Crystal & Symmetry & Case & Method & Remark & Result & lab value \\
\hline
Cu2Sc & P6/mmm, no. 191 & - & MACE-MPA-0 (machine-learned potential) & - & volume 16.0 Å^3/atom & - \\
LaPtAl3 & I4mm & - & DFT (LDA) & - & formation energy from the elements -0.85 eV per atom & - \\
CdRbKFCl3 & Imm2, no. 44 & - & DFT-r2SCAN & - & volume 26.8 Å^3/atom & - \\
AlGa5Sb5As & P3m1, no. 156 & - & MS0 & - & volume 27.7 Å^3/atom & - \\
ZnPt2Ba2 & R-3m, no. 166 & - & DFT-PBEsol & without LO-TO splitting & top zone-centre optical mode 195 cm-1 & - \\
SnIr3Ti3Li3Si2 & Imm2, no. 44 & - & AM05 & doubtful & electron effective mass 0.80 m0 & - \\
PtNaPS2O2 & Ima2, no. 46 & - & DFT-PBEsol & - & K_0 21 GPa & - \\
AlLuCO & R-3m, no. 166 & lattice parameters set to ScAlCO values & RS-DDH & - & calculated VBM–CBM gap 1.09 eV & - \\
ordered Ba0.5Ca0.5Te & P4/mmm, no. 123 & - & DFT-HSE06 & - & formation energy from the elements -1.86 eV per atom & - \\
Cu2SrF6 & P-31m, no. 162 & - & DFT-PBEsol & - & calculated VBM–CBM gap 0.00 eV & - \\
FeCuBaYO5 & P4mm, no. 99 & uniaxial [001] strain of -1% & DFT-PBEsol & not the ground state & N(E) within ~0.2 eV of E_F 0.248 states/eV per atom; spin polarization ratio near the Fermi energy -7.03 %; largest local magnetic moment (spin contribution) 3.206 μ_B; energy difference ΔE with respect to the unstrained lattice 0.380 meV per atom; stress along the uniaxial loading direction (positive for tension) -0.979 GPa & - \\
Sr2AsPS6 & R3, no. 146 & - & HSE06+D3(BJ) & - & formation energy from the elements -1.21 eV per atom & - \\
WSi2C3 & Imm2, no. 44 & - & WC & - & N(E) within ~0.2 eV of E_F 0.449 states/eV per atom & - \\
ordered Hf0.5Zr1.5P & I4mm, no. 107 & - & DFT-r2SCAN & - & lowest optical phonon frequency at Γ (imaginary shown as negative) 97.97 cm-1 & - \\
Zn5Ta & P-62m, no. 189 & - & PET-MAD-S 1.6 (machine-learned potential) & - & volume 14.7 Å^3/atom & - \\
Hf6VMoSi4 & C2/m & - & optB88-vdW & doubtful: it includes the strain energy of another functional's geometry & formation energy from the elements -0.41 eV per atom & - \\
SnGeSeTe & R3m & at 0.5 GPa & DFT-PBEsol & - & volume 26.1 Å^3/atom & - \\
ordered Cd0.25Zn0.75Te0.25S0.75 & Amm2, no. 38 & - & DFT-HSE06 & doubtful: it includes the strain energy of another functional's geometry & CdZn3S4–CdZn3Te4 mixing energy (Amm2 endmembers as reference) 84.47 meV per atom & - \\
TiYN & P4/nmm, no. 129 & - & DFT-HSE06 & - & K_0 145 GPa & - \\
CdAg2SiS4 & Pmn21, no. 31 & +2.4% [010]/[100] shear strain & DFT-HSE06 & - & average nearest-neighbour interatomic distance 2.286 angstrom; distance from silicon to the closest atom in its first coordination shell 2.127 angstrom; longest Si bond length in the first coordination shell 2.145 angstrom & - \\
ordered In0.8Ga0.2P0.4Sb0.6 & R3m, no. 160 & - & PBEsol+D3(BJ) & - & calculated VBM–CBM gap 0.00 eV & - \\
In2TiY2 & Immm, no. 71 & - & LAK & doubtful: it includes the strain energy of another functional's geometry & formation energy from the elements -0.36 eV per atom & - \\
PtBa2 & R-3m, no. 166 & - & DFT-PBEsol & - & room-temperature resistivity 22.9 μΩ cm & - \\
2H beta-GaSe & - & at 1 GPa & rev-vdW-DF2 & - & lowest optical phonon frequency at Γ (imaginary shown as negative) 25.24 cm-1; orientation-averaged phonon thermal conductivity at room temperature 13.66 W/m-K; lattice contribution to the thermal conductivity normal to the c axis at room temperature 19.08 W/m-K; c-axis phonon thermal conductivity κ_ph at room temperature 2.834 W/m-K; Tr(κ_L)/3 at room temperature with zero isotopic mass variance 14.30 W/m-K & GaSe (P-6m2) at ambient pressure: thermal conductivity = 16.2 W/(m K) (single crystal, in the basal plane, 300 K, read from curves of Guseinov & Rasulov 1966), thermal conductivity = 2 W/(m K) (single crystal, along c, 300 K, read from curves of Guseinov & Rasulov 1966); GaSe (phase not stated) at ambient pressure: thermal conductivity = 9 W/(m K) (in the basal plane) \\